Q: What does r²SCAN+rVV10 give for CaCu5-type Ni5La?
A: The bulk modulus B is 152 GPa.
Experimentally, it has a bulk modulus of 127 GPa (hexagonal).

Q: What does LAK give for wurtzite ZnO in P63mc, hexagonal?
A: The bulk modulus B is 148 GPa.
When it is measured, the bulk modulus is 142.6 GPa (zincite, single crystal, 298 K, adiabatic, constant electric field).

Q: What does r²SCAN+rVV10, Reuss's bound, as under hydrostatic pressure give for portlandite CaO2H2?
A: The bulk modulus B is 40 GPa.
Measurements on it find a bulk modulus of 32.2 GPa (single crystal, Brillouin scattering).

Q: What does revPBE+D3 give for EuB6 in Pm-3m, cubic?
A: The bulk modulus B is 158 GPa.
In experiments on EuB6 (Pm-3m), the bulk modulus is 167 GPa (single crystal, 200 K, ultrasonic).

Task: estimate the PBE0 result for α-MoSi2.
Answer: bulk modulus B 233 GPa
Experimentally, MoSi2 (I4/mmm) has a bulk modulus of 210 GPa.

Task: estimate the PBEsol, Reuss's bound at 300 K, on the crystal relaxed again in that result for cubic InP in F-43m, cubic.
Answer: bulk modulus B 65 GPa
In experiments on it, the bulk modulus is 71 GPa (cubic).

Task: estimate the revPBE result for corundum-type Ti2O3 in R-3c.
Answer: bulk modulus B 200 GPa
As measured, it has a bulk modulus of 208 GPa.

Q: What does PBEsol, Reuss's bound at 300 K, on the crystal relaxed again in that give for Ba2YCu4O8 in Cmmm?
A: The bulk modulus B is 107 GPa.
As measured, it has a bulk modulus of 112 GPa (powder, X-ray diffraction).

Task: estimate the r²SCAN+U, Reuss's bound at 300 K result for inverse spinel Fe2CoO4 in Imma, orthorhombic.
Answer: bulk modulus B 187 GPa
As measured, Fe2CoO4 (Fd-3m) has a bulk modulus of 185.7 GPa (single crystal, from measured single-crystal elastic constants).

Q: What does PBEsol give for eulytite-type Bi4Ge3O12?
A: The bulk modulus B is 56 GPa.

Task: estimate the vdW-DF-cx result for scheelite-type MoBaO4.
Answer: bulk modulus B 63 GPa
Experimentally, it has a bulk modulus of 56 GPa (scheelite, high-pressure synchrotron powder X-ray diffraction).

Q: What does HSE06+D3 give for rutile ZnF2?
A: The bulk modulus B is 115 GPa.
When it is measured, the bulk modulus is 105 GPa.